First-principles data

Within GGA-PBE, the (010) surface of CoPdAs (Pnma) (7.4 Å film) is found to have a mean nearest-neighbour distance of 2.381 Å, a z_max − z_min of the slab's atomic positions of 5.750 Å and a shortest nearest-neighbor distance of 2.286 Å.
Ti substituting for In in chalcopyrite CuInSe2 (I-42d) (10% Ti) was studied in RPBE (remark: doubtful: the moment doesn't fit the electron count, so bands are partly filled on this k-mesh), where its cell spin magnetic moment equals 0.750 μB and its maximum local spin moment equals 0.698 μB.
The neutral Ga vacancy (V_Ga) in a sheet of GaTe (Te-rich limit, 36-atom supercell) was studied in PBE+D4 (remark: doubtful: it includes the strain energy of another functional's geometry), where its E_form equals 1.61 eV.
Substitutional Al on the Si site (Al_Si) in GeSiO4 (Cmmm, orthorhombic) (1 out of 8) was studied in GGA-PBEsol (remark: doubtful: it includes the strain energy of another functional's geometry), where its substitution energy equals 0.88 eV.
Ni substituting for Pt in Pt (Fm-3m) (6.25% Ni) was studied in LDA, where its DOS within ~0.4 eV of E_F equals 1.596 states/eV per atom.
Na3LiTa4O12 (R32, rhombohedral) was studied in r²SCAN, where its mixing energy relative to LiTaO3 and NaTaO3 in the R-3c structure equals 13.08 meV atom⁻¹.
The (0001) surface of α-quartz GeO2 (P3221) (5.7 Å film) was studied in GGA-PBE, where its ionization potential (IP) equals 8.25 eV.
baddeleyite-type TaNO was studied in GGA-PBE, where its length of lattice vector a equals 5.008 Å, its cell length b equals 5.066 Å, its cell length c equals 5.226 Å, its crystal density equals 10.72 g/cm^3, its mean nearest-neighbour distance equals 2.036 Å and its conventional unit cell angle β equals 99.70 deg. In experiments on it, a = 4.968, b = 5.037, c = 5.185 Å (powder, on the paper's own axes).
a fcc Co(001) slab (8.8 Å slab) was studied in GGA-PBE, where its electron work function equals 4.61 eV. Experiment gives Co (fcc, Fm-3m) a work function of 5 eV.
Within LDA, the (001) surface of MnZnTe2 (Pnnm) (6.3 Å film) is found to have a γ_surf of 0.57 J/m2.
Neutral Si on the Ge site (Si_Ge) (site 2 of 2) in SnGeSiN4 (Pm, monoclinic) (calculated in a cell of 28 atoms) was studied in HSE06@PBE, where its calculated widest DOS gap near the Fermi level E_F equals 3.155 eV and its calculated HOMO-LUMO energy gap ΔE_HL equals 3.155 eV.
Neutral H in an interstitial position (H_i) in La4Ti3O12 (R-3, rhombohedral) (38-atom supercell, referenced to the pure elements) was studied in GGA-PBE, where its E_form equals 1.05 eV.